compound	space group	case	theory	remark	result	experiment
InGaSe$_{2}$	P3m1, no. 156	[11$\bar{2}$0] axis strained uniaxially by +3%	rev-vdW-DF2	-	average volume per atom 27.6 Å^3/atom	-
eta-Hf$_{3}$N$_{2}$	R$\bar{3}$m, no. 166	+2% axial strain along [0001] at fixed cross-section	PW91	-	DOS within ~0.2 eV of E$_{F}$ 0.329 states/eV per atom	-
V$_{4}$C$_{2}$AsCl	P$\bar{6}$m2, no. 187	at the lattice parameters of Co$_{4}$C$_{2}$AsCl	DFT (r2SCAN)	-	DOS within ~0.2 eV of E$_{F}$ 0.685 states/eV per atom	-
Ba3B2As4	P212121	-	DFT (PBEsol)	without LO-TO splitting	highest optical phonon frequency at Γ 1017 1/cm	-
Cs2Pb2Cl3I3	Pmm2	at 1 GPa	DFT (PBE)	-	hole effective mass (harmonic mean over directions) 0.242 m_e	-
K4AgAuBi2	C2/m	+1% biaxial strain in the (100) plane, other dimensions held	DFT (PBE)	-	hole effective mass (harmonic mean over directions) 1.117 m_e; strain-induced change in total energy 0.553 meV atom⁻¹; half-trace of the in-plane stress tensor (compression negative) 0.303 GPa	-
In3AlP4	P-43m	+2.4% biaxial strain in the (001) plane	DFT (r2SCAN)	-	calculated minimum direct band gap 1.408 eV	In3AlP4 (alloy, P63mc): band gap 2.05 eV (nanostructure, 300 K, cathodoluminescence)
zinc-blende InP	F-43m	-1% uniaxial strain along [111]	RPBE	-	average volume per atom 26.9 Å^3/atom	unstrained InP (F-43m): volume 25.27 Å³/atom (diffraction)
CdPbS$_{2}$	P3m1, no. 156	-	DFT (PBE)	-	calculated minimum direct band gap 1.893 eV	-
InBNAs	P$\bar{6}$m2, no. 187	-	DFT (LDA)	-	lowest zone-center optical phonon frequency (negative if imaginary) -64.81 1/cm	-
Ta$_{2}$Mo$_{2}$O$_{11}$	R$\bar{3}$m, no. 166	-	PBE+D3(BJ)	-	calculated minimum direct band gap 2.673 eV	-
PdPtGeSi	Pm, no. 6	-	DFT (PBEsol)	-	heat of formation -0.59 eV atom⁻¹	-
VSe$_{2}$ (vanadium diselenide)	-	atomically thin sheet, +1% uniaxial strain along the shortest lattice vector, other dimensions fixed	DFT (PBE)	not the ground state	calculated band-gap energy 0.00 eV	-
NbMoRuCo	Pmmm, no. 47	-	DFT (PBEsol)	-	average volume per atom 14.0 Å^3/atom	-
LuAlO3	C2/m	-	DFT (PBE)	-	calculated minimum direct band gap 4.169 eV	-
α-vanadium pentoxide	Pmmn, no. 59	(100)-plane biaxial strain: +3%	DFT (LDA)	doubtful: it relaxed to a cell whose proportions differ from the given one's by over 8%	average volume per atom 12.1 Å^3/atom	unstrained V2O5 (Pmmn): volume 12.80 Å³/atom (292 K, diffraction)
Cs2HgS	Fm-3m	-	DFT (r2SCAN)	-	ν (Hill average) 0.294; longitudinal acoustic velocity (polycrystalline average) 2.249 km/s; shear sound speed (polycrystalline) 1.216 km/s; Debye characteristic temperature from elastic data 120.4 K	-
HfZrN$_{2}$	P4/mmm, no. 123	-	PET-OMat-S (machine-learned potential)	-	heat of formation -1.81 eV atom⁻¹	-
Hf4Co7Ge6	Im-3m	-	DFT (PBE)	-	average volume per atom 14.2 Å^3/atom	-
GeSnSe4	-	sheet	WC	-	ionization energy 5.73 eV	-
Sb$_{2}$SSeI$_{2}$	Pmn2$_{1}$, no. 31	(001)-plane biaxial strain: -2%	PBEsol+D3(BJ)	-	hole effective mass (harmonic mean over directions) 0.953 m_e	-
rock-salt SiC	Fm-3m	-	LAK	doubtful: it includes the strain energy of another functional's geometry	heat of formation 0.62 eV atom⁻¹	SiC (cubic, beta, F-43m): formation enthalpy -65.3 kJ/mol (298.15 K)
orthorhombic silver(II) fluoride	-	[100] axis strained uniaxially by -1%	rev-vdW-DF2	-	DOS within ~0.4 eV of E$_{F}$ 0.575 states/eV per atom; strain-induced change in total energy 0.195 meV atom⁻¹; stress along the uniaxial loading direction (positive for tension) -0.345 GPa	-
A15 trivanadium silicide	-	(001)-plane biaxial strain: +2%	DFT (PBE)	-	density ρ 5.659 g/cm^3; average distance from each atom to its closest neighbor 2.398 Å; shortest V–neighbor distance in the first coordination shell 2.308 Å; longest V–neighbour distance in the first coordination sphere 2.932 Å; out-of-plane strain normal to (001) -1.858 %	unstrained V3Si (Pm-3n): density 5.706 g/cm³ (X-ray)
KBr	Pm-3m	-	DFT (r2SCAN)	-	calculated band-gap energy 4.77 eV	KBr (phase not stated): band gap 7.4 eV (single crystal, direct)
Sc3AlN4	P-43m	-1.5% uniaxial strain along [110]	SevenNet-0+D3(BJ) (machine-learned potential)	-	average volume per atom 13.2 Å^3/atom	-
Ta$_{2}$NbAl$_{9}$	C2/m, no. 12	-	DFT (PBE)	-	DOS within ~0.4 eV of E$_{F}$ 0.175 states/eV per atom	-
NbVWS$_{8}$	Cm, no. 8	P = 1 GPa	rev-vdW-DF2	-	DOS within ~0.4 eV of E$_{F}$ 0.308 states/eV per atom	-
CSi$_{3}$	P3m1, no. 156	[0001] axis strained uniaxially by +2.4%	Tersoff (force field)	-	strain-induced change in total energy 7.055 meV atom⁻¹; stress along the uniaxial loading direction (positive for tension) 6.487 GPa	-
FeCoB	Ima2, no. 46	(001)-plane biaxial strain: -0.75%	DFT (LDA)	doubtful	DOS within ~0.2 eV of E$_{F}$ 0.813 states/eV per atom	-
KCoF$_{3}$ (potassium cobalt fluoride)	P4/mmm, no. 123	[110] axis strained uniaxially by +1.6%	DFT (PBEsol)	-	average lateral strain -0.513 %	-
AuCuPdSn	P3m1, no. 156	-	DFT (PBE)	doubtful: it includes the strain energy of another functional's geometry	heat of formation 0.00 eV atom⁻¹	-